Simulation summary

PBEsol, Reuss's bound at 300 K, on the crystal relaxed again in that gives alpha-Sr₃(PO₄)₂ a bulk modulus of 86 GPa. Experimentally, it has a bulk modulus of 89.5 GPa (powder, room-temperature synchrotron XRD in multianvil press to 20 GPa). B3LYP gives hexagonal La₂O₃ a bulk modulus of 117 GPa. In experiments on it, the bulk modulus is 113 GPa (powder, high-pressure equation of state). HSE06+D3 gives ilmenite-type MnTiO₃ (remark: D3 may have made this false; without LO-TO splitting) a highest zone-center phonon frequency of 712 cm-1. In the lab, it shows a highest zone-centre phonon of 684 cm⁻¹ (ilmenite, ceramic, 300 K, Raman spectroscopy). BEEF-vdW gives α-La a spin moment of La of 0.00 μB. PBE0 gives Ba₂Cu₃O₄Cl₂ [I4/mmm, #139] a net magnetic moment of 0.09 μB/atom. rVV10 predicts that Hf₃Si₂ [P4/mbm, #127] has a formation energy of -0.70 eV/atom. optB86b-vdW gives bcc W a longitudinal speed of sound of 5.21 km/s, a transverse speed of sound of 2.82 km/s and a Debye temperature of 373 K. Experiment gives it a longitudinal speed of sound of 5410 m/s (polycrystal, drawn), a transverse speed of sound of 2.88 km/s and a Debye temperature of 400 K (bcc). BLYP predicts that Zr₅Sn₃ [P6₃/mcm, #193] has a lattice constant a of 8.654 Å and a lattice constant c of 5.895 Å. Measurements on it find a = 8.46, c = 5.78 Å (D8_8 type, single crystal, X-ray diffraction). revPBE+D3 predicts that rhombohedral CrBr₃ (remark: D3 may have made this false) has a volume of 25.4 Å³/atom. Experimentally, CrBr3 (R-3) has a volume of 25.74 Å³/atom (diffraction). PBEsol, Reuss's bound, as under hydrostatic pressure predicts that titanite-type CaSi₂O₅ [C2/c, #15] has a bulk modulus of 163 GPa. In the lab, it shows a bulk modulus of 178.2 GPa (titanite A2/a, isothermal, A2/a phase stable above about 0.2 GPa, K' fixed at 4, high-pressure X-ray diffraction). BEEF-vdW predicts that BaGa₄Se₇ [Pc, #7] has a calculated band gap of 1.47 eV. Measurements on it find a band gap of 2.64 eV. PBEsol gives 8H hexagonal perovskite LiBa₄Ta₃O₁₂ a volume of 13.7 Å³/atom. In experiments on it, the volume is 13.91 Å³/atom (diffraction). QSGW with the vertex predicts that α-Bi2O3 [P21/c] (on the r2SCAN structure) has a calculated band gap of 4.09 eV. Experiment gives it a band gap of 2.8 eV (approximate). LAK gives CsSCN [Pnma, #62] a lattice constant a of 8.001 Å, a lattice constant b of 6.255 Å and a lattice constant c of 8.357 Å. Experimentally, it has a = 7.978, b = 6.332, c = 8.332 Å (diffraction, on the paper's own axes). revPBE predicts that Bi₂Ge₃O₉ [P6₃/m, #176] has a formation energy of -1.38 eV/atom. MS2 predicts that layered LiVO2 [R-3m] has a lattice constant a of 2.903 Å and a lattice constant c of 14.488 Å. Experimentally, LiVO2 (R-3m) has a = 2.84, c = 14.7 Å (α-NaFeO2 type).